Computed values

Q: What does DFT (r2SCAN) give for the (100) surface of LaRu2P2 [No. 139] (8.1 Å thin film)?
A: The E_vac − EF is 4.14 eV.

Task: estimate the DFT (PBE) result for MoNiP [No. 189].
Answer: a-axis length 5.857 Å and c lattice constant 3.747 Å
In the lab, MoNiP (P-62m) shows a = 5.858, c = 3.668 Å (Fe2P type, 298 K, powder X-ray diffraction).

Task: estimate the PET-OMat-S (machine-learned potential) result for the (0001) surface of Ni3S2 [R32] (4.7 Å film).
Answer: surface energy γ 1.16 J/m2

Task: estimate the DFT (PBEsol) result for the (11-20) surface of Ga3PAsSb [No. 156] (4.1 Å thin film).
Answer: mean nearest-neighbor separation 2.389 Å, vertical distance between the film's topmost and bottommost nuclei 2.997 Å and shortest interatomic distance d_min 2.290 Å

Q: What does hybrid DFT (HSE06) give for the (010) surface of Sc2InN3 [Immm] (4.6 Å film)?
A: The E_vac − E_CBM is 1.99 eV.

Q: What does DFT (PBEsol) give for Ga2AlPAs2 [No. 5]?
A: The mean separation ⟨d⟩ between phosphorus and its 4 closest neighbors is 2.372 Å.

Task: estimate the DFT (PBE) result for the (110) surface of K2NaCl3 [No. 139] (12.4 Å thin film).
Answer: computed bandgap energy 4.82 eV

Task: estimate the DFT (LDA) result for the (001) surface of Cu2Sb-type MnAlGe (5.8 Å thin film) (remark: doubtful).
Answer: DOS near EF (about ±0.2 eV) 0.573 states/eV per atom and spin polarization near EF 0.69 %

Task: estimate the hybrid DFT (HSE06) result for a sheet of H2NiO2 [No. 164] (3 layers thick).
Answer: maximum local spin moment 1.731 μ_B

Task: estimate the MACE-MPA-0 (machine-learned potential) result for Dy2TaNbO8 [No. 3].
Answer: transverse wave speed cT in a polycrystalline solid 2.840 km s⁻¹ and Debye characteristic temperature from elastic data 406.3 K

Q: What does LAK give for a sheet of BN [No. 42] (2 layers thick)?
A: The ionization potential (IP) is 5.98 eV.

Q: What does DFT (PBE) give for the (11-20) surface of Al2BAs3 [No. 156] (7.6 Å thin film)?
A: The E_vac − E_CBM is 4.36 eV.

Task: estimate the PET-OMAD-S (machine-learned potential) result for η-AuSn4 [No. 68].
Answer: average volume per atom 24.8 Å³/atom
Experiment gives AuSn4 (Aea2) a volume of 24.84 Å³/atom (diffraction).

Task: estimate the AM05 result for a neutral vacant silicon site (site 2 of 3) in TaSi3C4 [No. 156] (periodic cell with 32 atoms).
Answer: DOS near EF (about ±0.4 eV) 0.246 states/eV per atom

Q: What does PET-OMAD-S (machine-learned potential) give for HfSnS4 [No. 74]?
A: The bulk modulus is 43 GPa.

Task: estimate the DFT (r2SCAN) result for LiFe6Ge4 [R-3m] (remark: not the ground state; doubtful: it includes the strain energy of another functional's geometry).
Answer: E_f -0.06 eV/atom

Q: What does LDA+U give for a cobalt-on-manganese substitution in H2MnO2 [No. 12] (1 out of 6)?
A: The net spin magnetisation per cell is 2 μ_B and the maximum local spin moment is 4.589 μ_B.

Q: What does MS2 give for zinc-blende SiGe [F-43m]?
A: The average volume per atom is 21.4 Å³/atom.

Q: What does DFT (PBEsol) give for the (11-20) surface of delafossite PtCoO2 (5.6 Å thin film)?
A: The E_vac − EF is 4.90 eV.

Task: estimate the DFT (PBEsol) result for a potassium-on-sodium substitution in NaLuS2 [No. 166] (1 out of 7).
Answer: computed largest eigenvalue gap in the neighborhood of the Fermi level 2.159 eV and computed ε(lowest unoccupied) − ε(highest occupied) 2.159 eV

Task: estimate the DFT (PBEsol) result for ZnCd5S2Se4 [R3].
Answer: average volume per atom 26.0 Å³/atom

Q: What does rev-vdW-DF2 give for a sheet of In2Te5 [Cmc21] (1 layer)?
A: The computed Eg^dir is 1.275 eV.

Task: estimate the PBE+D3(BJ) result for a neutral vacant molybdenum site in TaMoS4 [No. 187] (periodic cell with 24 atoms).
Answer: mean outward relaxation of the nearest neighbours around the defect 0.039 Å and max. displacement of host atoms 0.057 Å

Task: estimate the PBE+D3 result for GaAl4As5 [I-4] (remark: doubtful: it includes the strain energy of another functional's geometry).
Answer: E_f -0.46 eV/atom